Simulation summary

At the DFT (LDA) level, the (11-20) face of trigonal RuIrCo in No. 156 (slab thickness = 6.6 Å) shows a magnetic moment of 0.45 Bohr magnetons per atom.
At the RPBE level, Cu_{Zn} (site 2 of 5) in trigonal HgZn₅SeTe₅ in No. 156 (1 of 15 replaced) (remark: doubtful: the moment doesn't fit the electron count, so bands are partly filled on this k-mesh) shows a total spin magnetic moment of the cell of 0.503 Bohr magnetons and a maximum spin magnetic moment on a single atom of 0.082 Bohr magnetons.
At the PW91 level, the (110) face of tetragonal niobium dioxide (NbO₂) in No. 88 (slab thickness = 3.4 Å) shows a computed bandgap of 0.00 eV. Experiment gives NbO2 (distorted rutile (low-temperature tetragonal), I41/a) a band gap of 0.57 eV (film, 20 nm, FTIR reflectance and transmittance).
At the DFT (LDA) level, monoclinic Ga₂BSb₃ in No. 9 shows a ρ_calc of 6.014 g/cm3, a nearest-neighbor distance averaged over all atoms of 2.378 Å, a unit-cell edge length a of 7.030 Å, a b-axis length of 12.26 Å, a lattice constant c of 6.979 Å and a β angle of the conventional unit cell of 108.8 deg.
At the PET-MAD-S 1.6+D3(BJ) (machine-learned potential) level, cubic cadmium fluoride shows a mean atomic volume of 12.9 Å3/atom. Measurements on CdF2 (Fm-3m) find a volume of 13.03 Å³/atom (diffraction).
At the DFT-PBE level, triclinic Te₃SeO₁₂ in No. 2 shows a mixing energy relative to TeO₃ and SeO₃ in the Pnma structure of 13.81 meV per atom.
According to DFT-PBEsol, the (110) surface of Li3Sb in Fm-3m (13.9 Å film) has an ionization potential (IP) of 3.92 eV. Experiment gives Li3Sb (α, Na3As type, P63/mmc) an ionisation energy of 3.9 eV (photoemissive threshold).
According to DFT-PBEsol, zincblende copper(I) chloride has a mean atomic volume of 18.7 Å3/atom. When it is measured, the volume is 19.90 Å³/atom (diffraction).
At the DFT-r2SCAN level, the (001) face of monoclinic PdNiSi₂ in No. 11 (slab thickness = 11.8 Å) shows a surface energy σ of 1.81 J m-2.
At the MACE-MPA-0 (machine-learned potential) level, the (001) face of monoclinic W₃GeSi₅ in No. 5 (slab thickness = 6.6 Å) shows a surface energy σ of 1.78 J m-2.
According to DFT-r2SCAN, Nb3B4 in Immm (under -2% of biaxial strain in the (001) plane) has a density of states within about 0.4 eV of the Fermi energy of 0.276 states/eV per atom.
At the DFT-PBE level, monoclinic Ca₄Hf₃ZrS₁₂ in No. 6 (remark: doubtful: it includes the strain energy of another functional's geometry) shows a mixing energy relative to CaZrS₃ and CaHfS₃ in the Pnma structure of 0.033 meV per atom.
According to DFT-PBEsol, the (100) face of orthorhombic ordered Ge₀.₂₅Si₀.₇₅ in No. 31 (H-terminated 5.8 Å slab) has an ionization potential (IP) of 4.74 eV.
According to PET-OMat-S (machine-learned potential), tetragonal Nb₅W₃C₈ in No. 139 (remark: doubtful: the cell and its end members may not have kept one structure) has a mixing energy relative to NbC and WC in the Fm-3m structure of -1.248 meV per atom.
At the DFT-PBE level, the (010) face of monoclinic Cs₂AgCuO₂ in No. 12 (slab thickness = 11.8 Å) shows a nearest-neighbor distance averaged over all atoms of 2.234 Å, a film thickness measured between the outermost atomic centers of 8.951 Å and a closest atom–atom distance of 1.829 Å.
At the revTPSS level, tetragonal ordered Mg₀.₅Cd₀.₅O in No. 123 shows a mixing energy relative to MgO and CdO in the Fm-3m structure of 146.7 meV per atom.
At the DFT-PBEsol level, the (110) face of tetragonal Li₃Ag₂ in No. 123 (slab thickness = 8.9 Å) shows a nearest-neighbor distance averaged over all atoms of 2.717 Å, a film thickness measured between the outermost atomic centers of 7.662 Å and a closest atom–atom distance of 2.637 Å.
At the PET-MAD-S 1.6 (machine-learned potential) level, monoclinic Nb₂TiMoS₈ in No. 6 shows a VRH shear modulus G of 63.97 GPa, an aggregate Young's modulus Y (VRH) of 149.7 GPa, a highest Γ-point phonon frequency of the simulation cell of 446.6 1/cm, a Poisson's ratio from the Hill-averaged bulk and shear moduli of 0.170, an aggregate compressional wave velocity VP of 6.149 km/s and a transverse sound velocity vt of the polycrystalline aggregate of 3.878 km/s.
According to DFT-PBEsol, Al2InGa3Sb6 in P31m has a mean atomic volume of 29.7 Å3/atom.
According to DFT-PBE, Sb substituting for Pb (site 3 of 4) in Pb4SnS4Se in R3m (25% Sb) has a computed HOMO-LUMO gap of 0.000 eV.
According to DFT-PBE, Al_{Si} (site 2 of 4) in trigonal MoSi₂C₃ in No. 156 (1 of 16 replaced) has a density of states within about 0.4 eV of the Fermi energy of 0.285 states/eV per atom.
At the SevenNet-0 (machine-learned potential) level, tetragonal MnFeNi₂ in No. 123 shows a C44 of 68.62 GPa, a Poisson's ratio from the Hill-averaged bulk and shear moduli of 0.338, an aggregate compressional wave velocity VP of 4.222 km/s, a transverse sound velocity vt of the polycrystalline aggregate of 2.090 km/s and a Debye temperature (elastic) of 313.2 K.
According to DFT-PBEsol, the (110) face of orthorhombic tridymite (silica) in No. 20 (slab thickness = 4.4 Å) has a computed minimum direct band gap of 5.339 eV. In experiments on bulk SiO2 (P42/mnm), the optical gap is 8.75 eV (single crystal, 290 K, optical absorption threshold).
According to PBE+D3(BJ), Be2Br3Cl in Cm has a computed bandgap of 5.51 eV.
According to DFT-PBE, monoclinic IrPtSi₂ in No. 11 has a unit-cell edge length a of 5.473 Å, a b-axis length of 3.580 Å, a lattice constant c of 6.094 Å and a β angle of the conventional unit cell of 90.65 deg.
According to PBE+D3(BJ), a 2D sheet of monoclinic CdZnCl₂Br₂ in No. 8 (1 layer thick) has an electron effective mass of 0.40 mₑ.
According to DFT-PBE, La_{Cd} in L12 CdPt₃ (1 of 8 replaced) has a density of states within about 0.4 eV of the Fermi energy of 0.766 states/eV per atom.
At the DFT-PBE level, the (100) face of monoclinic Pb₂Si₃C₅ in No. 5 (slab thickness = 15.0 Å) shows an electron affinity of 3.09 eV.
At the DFT-PBE level, Zn2SnGeO6 in R3 shows a directional harmonic mean hole mass ⟨1/mh*⟩⁻¹ of 2.463 mₑ, a VRH shear modulus G of 37.30 GPa, an aggregate Young's modulus Y (VRH) of 102.9 GPa, a highest Γ-point phonon frequency of the simulation cell of 613.6 1/cm, a mixing energy relative to ZnSnO₃ and ZnGeO₃ in the R-3 structure of 10.65 meV per atom and a Poisson's ratio from the Hill-averaged bulk and shear moduli of 0.379.
According to DFT-PBEsol, rhombohedral Lu₆AlGaO₁₂ in No. 148 has a formation energy from the elements of -3.33 eV per atom.
According to revTPSS, the (0001) face of α-gallium oxide (slab thickness = 4.5 Å) (remark: doubtful: it includes the strain energy of another functional's geometry) has a surface energy σ of 1.16 J m-2.
At the DFT (LDA) level, the (010) surface of orthorhombic MgSiN2 in Pna21 (6.5 Å film) shows a computed minimum direct band gap of 3.031 eV. Measurements on MgSiN2 (Pna21) find a smallest direct gap of 6.35 eV (film, optical transmittance).